Computed values

trigonal TaWSe2Te2 (space group P3m1)
functional: PBE+D3(BJ)
calculated density: 9.515 g/cm3
mean nearest-neighbour (NN) spacing: 2.630 Å
lattice parameter a: 3.455 Å
lattice parameter c: 13.13 Å
average distance from the Ta site to its 6 nearest neighbors: 2.678 Å

beta-In2Se3 (space group R-3m)
functional: PBE+D3(BJ)
calculated density: 6.256 g/cm3
mean nearest-neighbour (NN) spacing: 2.716 Å
lattice parameter a: 3.971 Å
lattice parameter c: 27.21 Å
average distance from the In site to its 6 nearest neighbors: 2.801 Å
measured: a = 4.025, c = 28.762 Å (α (rhombohedral, R)); In2Se3 (phase not stated): density = 5.67 g/cm³ (300 K)

orthorhombic SI (space group Aea2)
functional: r²SCAN+D3(BJ)
calculated density: 3.992 g/cm3
mean nearest-neighbour (NN) spacing: 2.221 Å
lattice parameter a: 14.77 Å
length of lattice vector b: 6.851 Å
lattice parameter c: 5.229 Å
mean distance between the I site and its first-shell neighbors: 2.499 Å

NaLiCl2 (space group R-3m)
functional: DFT-PBE
calculated density: 2.096 g/cm3
mean nearest-neighbour (NN) spacing: 2.675 Å
lattice parameter a: 3.822 Å
lattice parameter c: 18.94 Å
average distance from the Li site to its 6 nearest neighbors: 2.635 Å

CsSn (space group Cmcm)
functional: DFT-PBEsol
calculated density: 4.393 g/cm3
mean nearest-neighbour (NN) spacing: 3.387 Å
lattice parameter a: 5.917 Å
length of lattice vector b: 14.19 Å
lattice parameter c: 4.533 Å
average distance from the Sn site to its 2 nearest neighbors: 2.839 Å

trigonal TiLaO3 (space group P-3m1)
functional: DFT-PBE
calculated density: 5.829 g/cm3
mean nearest-neighbour (NN) spacing: 2.181 Å
lattice parameter a: 3.693 Å
lattice parameter c: 11.32 Å
average distance from the Ti site to its 4 nearest neighbors: 2.112 Å

3C-SiC (space group F-43m), -1.5% uniaxial strain along [110]
functional: DFT-PBE
calculated density: 3.205 g/cm3
mean nearest-neighbour (NN) spacing: 1.884 Å
minimum first-shell coordination distance d_min of C: 1.884 Å
longest C bond length in the first coordination shell: 1.895 Å
average transverse strain: 0.215 %
measured: unstrained SiC (β, cubic, F-43m): density = 3.21 g/cm³ (theoretical)

orthorhombic Co5PtSi3 (space group Amm2)
functional: DFT-PBEsol
calculated density: 9.142 g/cm3
mean nearest-neighbour (NN) spacing: 2.247 Å
lattice parameter a: 3.443 Å
length of lattice vector b: 9.941 Å
lattice parameter c: 6.094 Å
mean distance between the Co site and its first-shell neighbors: 2.519 Å

B3 HfN, -2.4% biaxial strain in the (001) plane
functional: DFT-PBEsol
calculated density: 11.37 g/cm3
mean nearest-neighbour (NN) spacing: 2.091 Å
minimum first-shell coordination distance d_min of Hf: 2.091 Å
longest Hf bond length in the first coordination shell: 2.091 Å
(001) out-of-plane strain: 2.456 %
measured: unstrained HfN (cubic, Fm-3m): density = 13.9 g/cm³

monoclinic NbW2CN2 (space group Pm)
functional: DFT-PBEsol
calculated density: 12.61 g/cm3
mean nearest-neighbour (NN) spacing: 2.040 Å
lattice parameter a: 5.062 Å
length of lattice vector b: 2.860 Å
lattice parameter c: 5.207 Å
lattice angle β of the conventional cell: 119.0 deg

hcp Sn (space group P63/mmc)
functional: PBE+D3(BJ)
calculated density: 7.432 g/cm3
mean nearest-neighbour (NN) spacing: 3.314 Å
lattice parameter a: 3.382 Å
lattice parameter c: 5.356 Å
shortest interatomic distance involving Sn: 3.314 Å
measured: Sn (I41/amd): density = 7.287 g/cm³ (near STP)

tetragonal PbTiCa2O6 (space group P4/mmm)
functional: DFT-PBE
calculated density: 5.297 g/cm3
mean nearest-neighbour (NN) spacing: 2.130 Å
lattice parameter a: 4.079 Å
lattice parameter c: 8.124 Å
average distance from the Ca site to its 12 nearest neighbors: 2.883 Å

rhombohedral V3MnNa2O8 (space group R3)
functional: DFT-PBE
remark: not the ground state
calculated density: 3.941 g/cm3
mean nearest-neighbour (NN) spacing: 1.977 Å
lattice parameter a: 5.846 Å
lattice parameter c: 16.30 Å
mean distance between the Na site and its first-shell neighbors: 2.262 Å

rhombohedral Zn2BVO6 (space group R3)
functional: DFT-PBEsol
calculated density: 5.025 g/cm3
mean nearest-neighbour (NN) spacing: 1.643 Å
lattice parameter a: 4.804 Å
lattice parameter c: 14.31 Å
average distance from the Zn site to its 6 nearest neighbors: 2.095 Å

tetragonal RuFeCeP2 (space group I-4m2)
functional: DFT-PBE
calculated density: 7.763 g/cm3
mean nearest-neighbour (NN) spacing: 2.459 Å
lattice parameter a: 3.966 Å
average distance from the Ru site to its 4 nearest neighbors: 2.305 Å

LaB6 (space group Pm-3m)
functional: DFT-r2SCAN
calculated density: 4.726 g/cm3
mean nearest-neighbour (NN) spacing: 1.859 Å
lattice parameter a: 4.152 Å
average distance from the La site to its 24 nearest neighbors: 3.051 Å
measured: density = 4.76 g/cm³ (cubic, 298 K), a = 4.15 Å (D2_1 (CaB6 type))

hexagonal SnAu2 (space group P63/mmc)
functional: DFT-PBEsol
calculated density: 14.36 g/cm3
mean nearest-neighbour (NN) spacing: 2.825 Å
lattice parameter a: 4.923 Å
lattice parameter c: 5.649 Å
average distance from the Sn site to its 11 nearest neighbors: 3.020 Å

trigonal MoWSe4 (space group P-3m1)
functional: rev-vdW-DF2
calculated density: 8.004 g/cm3
mean nearest-neighbour (NN) spacing: 2.540 Å
lattice parameter a: 3.302 Å
lattice parameter c: 26.18 Å
average distance from the Se site to its 3 nearest neighbors: 2.540 Å

rhombohedral TlBiSe2 (space group R-3m)
functional: DFT-PBEsol
calculated density: 8.240 g/cm3
mean nearest-neighbour (NN) spacing: 3.011 Å
lattice parameter a: 4.239 Å
lattice parameter c: 22.19 Å
average distance from the Bi site to its 6 nearest neighbors: 2.950 Å
measured: a = 4.25 Å (X-ray diffraction)

CsCl-type AgLi (space group Pm-3m)
functional: DFT-PBE
calculated density: 5.962 g/cm3
mean nearest-neighbour (NN) spacing: 2.749 Å
lattice parameter a: 3.174 Å
average distance from the Ag site to its 8 nearest neighbors: 2.749 Å
measured: density = 5.99 g/cm³ (CsCl type), a = 3.174 Å (cubic)

vacancy-ordered double perovskite SnCs2Cl6 (space group Fm-3m)
functional: DFT-PBE
calculated density: 3.184 g/cm3
mean nearest-neighbour (NN) spacing: 2.775 Å
lattice parameter a: 10.76 Å
average distance from the Sn site to its 6 nearest neighbors: 2.479 Å
measured: a = 10.355 Å (K2PtCl6 type)

orthorhombic TaNb3CN3 (space group Pmm2)
functional: DFT-r2SCAN
calculated density: 9.812 g/cm3
mean nearest-neighbour (NN) spacing: 2.192 Å
lattice parameter a: 3.121 Å
length of lattice vector b: 4.417 Å
lattice parameter c: 6.307 Å
average distance from the Ta site to its 6 nearest neighbors: 2.204 Å

LiH (space group Fm-3m)
functional: DFT-r2SCAN
calculated density: 0.832 g/cm3
mean nearest-neighbour (NN) spacing: 1.994 Å
lattice parameter a: 3.988 Å
average distance from the H site to its 6 nearest neighbors: 1.994 Å
measured: density = 0.78 g/cm³ (288 to 293 K), a = 4.085 Å (rock salt, X-ray diffraction)

δ-TaN (space group Fm-3m)
functional: DFT-PBEsol
calculated density: 15.43 g/cm3
mean nearest-neighbour (NN) spacing: 2.189 Å
lattice parameter a: 4.379 Å
shortest interatomic distance involving Ta: 2.189 Å
measured: density = 15.6 g/cm³ (δ, fcc), a = 4.336 Å (δ, NaCl type, 298 K)

cubic BiTl2Rb (space group Fm-3m), -0.8% biaxial strain in the (001) plane
functional: DFT-PBE
calculated density: 8.232 g/cm3
mean nearest-neighbour (NN) spacing: 3.585 Å
minimum first-shell coordination distance d_min of Bi: 3.585 Å
longest Bi bond length in the first coordination shell: 3.585 Å
(001) out-of-plane strain: 1.129 %

hexagonal WTiGe (space group P-62m)
functional: DFT-PBEsol
calculated density: 10.92 g/cm3
mean nearest-neighbour (NN) spacing: 2.583 Å
lattice parameter a: 6.997 Å
lattice parameter c: 3.274 Å
average distance from the W site to its 12 nearest neighbors: 2.841 Å

gamma AlTi
functional: DFT-PBEsol
calculated density: 3.938 g/cm3
mean nearest-neighbour (NN) spacing: 2.795 Å
lattice parameter a: 2.795 Å
lattice parameter c: 4.039 Å
average distance from the Ti site to its 12 nearest neighbors: 2.816 Å
measured: AlTi (L1_0, P4/mmm): density = 3.89 g/cm³; AlTi (tetragonal P4/mmm): a = 2.831, c = 4.067 Å (phase in multiphase Ta-doped Ti-Al alloy, XRD Rietveld refinement)

monoclinic Ti3SiS8 (space group C2/m)
functional: DFT-PBEsol
calculated density: 3.344 g/cm3
mean nearest-neighbour (NN) spacing: 2.327 Å
lattice parameter a: 10.59 Å
length of lattice vector b: 6.777 Å
lattice parameter c: 5.925 Å
lattice angle β of the conventional cell: 90.62 deg

trigonal Pb8NaK3 (space group P3m1)
functional: DFT-PBE
calculated density: 7.000 g/cm3
mean nearest-neighbour (NN) spacing: 3.525 Å
lattice parameter a: 6.710 Å
lattice parameter c: 10.94 Å
mean distance between the Pb site and its first-shell neighbors: 3.623 Å

tetragonal BiCuCa2O4 (space group P4/mmm)
functional: DFT-PBE
calculated density: 5.853 g/cm3
mean nearest-neighbour (NN) spacing: 2.260 Å
lattice parameter a: 4.299 Å
lattice parameter c: 6.396 Å
average distance from the Bi site to its 4 nearest neighbors: 2.150 Å

cubic K3Ba (space group Fm-3m)
functional: DFT-PBE
calculated density: 1.509 g/cm3
mean nearest-neighbour (NN) spacing: 4.498 Å
lattice parameter a: 10.39 Å
average distance from the Ba site to its 8 nearest neighbors: 4.498 Å

tetragonal NiO (space group P4/nmm)
functional: rev-vdW-DF2
calculated density: 5.982 g/cm3
mean nearest-neighbour (NN) spacing: 1.902 Å
lattice parameter a: 3.718 Å
lattice parameter c: 2.999 Å
average distance from the Ni site to its 4 nearest neighbors: 1.902 Å
measured: NiO (bunsenite, Fm-3m): density = 6.898 g/cm³ (298 K)